- ordered Sr0.75Ca0.25Br2 (space group I4/mmm), +1.5% strain applied along the [001] axis: PET-MAD-S 1.6 (machine-learned potential) average volume per atom 33.2 Å3/atom
- rubidium scandium sulfide (RbScS2) (space group P63/mmc): SCAN average volume per atom 24.2 Å3/atom; vs expt.: RbScS2 (R-3m): volume = 23.98 Å³/atom (293 K, diffraction)
- TiGeSi (space group F222): r²SCAN average volume per atom 14.9 Å3/atom
- fluorite calcium fluoride: r²SCAN average volume per atom 13.4 Å3/atom; vs expt.: volume = 13.58 Å³/atom (diffraction)